Computed values

Compound & Space group & Functional & Result & expt. \\
\hline
delafossite copper scandium oxide & R-3m & r2SCAN & cell volume per atom 12.8 Å³/atom & volume 12.75 Å³/atom (diffraction) \\
Sc$_{2}$PtB$_{3}$C$_{3}$Bi & R3 & HSE06 & calculated smallest valence-to-conduction band separation at the same k-point 0.61 eV & - \\